Simulation summary

Formula, Space group, Functional, Remark, Result, measured
Ti4Mn2C5As, P6_3/mmc, DFT-PBEsol, -, largest atomic moment 1.17 μB; magnetisation 0.00 T; size of the spin polarisation at Fermi level 0.00 %; lead of parallel spins over the best other order -41 meV per magnetic atom, -
Na2Ni2(SO4)3, C2/c, r2SCAN+U, -, largest atomic moment 1.74 μB; magnetisation 0.00 T; lead of parallel spins over the best other order -7 meV per magnetic atom, -
Sr2Ti2AsF5, Fmm2, r2SCAN+U, -, largest atomic moment 1.17 μB; magnetisation 0.00 T; lead of parallel spins over the best other order -144 meV per magnetic atom, -
Fe5B3, I4/mcm, DFT-r2SCAN, -, largest atomic moment 2.42 μB; magnetisation 1.88 T; size of the spin polarisation at Fermi level 21 %; lead of parallel spins over the best other order 103 meV per magnetic atom, -
LaCo2F7, P2_1/c, r2SCAN+U, -, largest atomic moment 2.63 μB; magnetisation 0.00 T; lead of parallel spins over the best other order -4 meV per magnetic atom, -
Hf3MoAs6, Pmc21, r2SCAN+rVV10, the magnetic order is undecided, largest atomic moment 0.25 μB; magnetisation 0.00 T; size of the spin polarisation at Fermi level 0.00 %; lead of parallel spins over the best other order -1 meV per magnetic atom, -
Co2Pd3Zn4, P4/nmm, DFT-r2SCAN, the magnetic order is undecided, largest atomic moment 2.11 μB; magnetisation 0.36 T; size of the spin polarisation at Fermi level 40 %; lead of parallel spins over the best other order 0.0 meV per magnetic atom, -
Fe2Nb4O13, C2/m, DFT-r2SCAN, -, largest atomic moment 3.56 μB; magnetisation 0.00 T; lead of parallel spins over the best other order -282 meV per magnetic atom, -
Ruddlesden-Popper dicalcium manganate, I4_1/acd, r2SCAN+U, -, largest atomic moment 2.50 μB; magnetisation 0.00 T; lead of parallel spins over the best other order -34 meV per magnetic atom, "ordered moment 2.6 μB (for Mn, 1.5 K, neutron powder diffraction)"
CaSc5Mn3, P2_1/m, DFT-r2SCAN, the magnetic order is undecided, largest atomic moment 3.67 μB; magnetisation 0.00 T; size of the spin polarisation at Fermi level 0.00 %; lead of parallel spins over the best other order -169 meV per magnetic atom, -
CoPdZrO6, P2_1, r2SCAN+U, the magnetic order is undecided, largest atomic moment 0.39 μB; magnetisation 0.13 T; size of the spin polarisation at Fermi level 100 %; lead of parallel spins over the best other order 0.0 meV per magnetic atom, -
Na9ZnMn2O3F9, R3m, r2SCAN+U, -, largest atomic moment 3.99 μB; magnetisation 0.00 T; lead of parallel spins over the best other order -124 meV per magnetic atom, -
WMoO3, R-3, r2SCAN+U, -, largest atomic moment 1.67 μB; magnetisation 0.00 T; lead of parallel spins over the best other order -272 meV per magnetic atom, -
Sr2LaMnGeF5, P6_3mc, r2SCAN+U, -, largest atomic moment 3.96 μB; magnetisation 0.00 T; lead of parallel spins over the best other order -61 meV per magnetic atom, -
Cr7Ge, I4/mmm, DFT-r2SCAN, -, largest atomic moment 2.77 μB; magnetisation 0.22 T; size of the spin polarisation at Fermi level 94 %, -
Sr2N2Se, I4_1/amd, DFT-r2SCAN, -, largest atomic moment 0.27 μB; magnetisation 0.00 T; lead of parallel spins over the best other order -111 meV per magnetic atom, -